V2TiO6 (#136)
functional: r2SCAN+U
cell volume per atom: 10.0 Å^3/atom

Mo4FeBa5O20 (#88)
functional: r2SCAN+U
cell volume per atom: 16.6 Å^3/atom

SnCo4Ti4Sb3H (#8)
functional: r2SCAN
cell volume per atom: 15.7 Å^3/atom

Al4Ga2Cu2TeS9 (#1)
functional: r2SCAN
cell volume per atom: 21.1 Å^3/atom

Ta4AgS8 (#156)
functional: r2SCAN
cell volume per atom: 20.8 Å^3/atom

NdAlO3 (neodymium aluminum oxide) (#74)
functional: r2SCAN
cell volume per atom: 10.6 Å^3/atom
lab value: NdAlO3 (R-3c): volume 10.69 Å³/atom (diffraction)

Ta5Ge4 (#87)
functional: r2SCAN
cell volume per atom: 18.7 Å^3/atom

Co5Fe (#65)
functional: r2SCAN
cell volume per atom: 11.1 Å^3/atom

Al2Ru2La2B (#139)
functional: PBEsol
cell volume per atom: 19.7 Å^3/atom

Fe4Sb2O9 (P321)
functional: r2SCAN+U
cell volume per atom: 14.1 Å^3/atom

InPb2Te2I (#63)
functional: r2SCAN
cell volume per atom: 36.3 Å^3/atom

Co16B15 (#8)
functional: r2SCAN
cell volume per atom: 7.8 Å^3/atom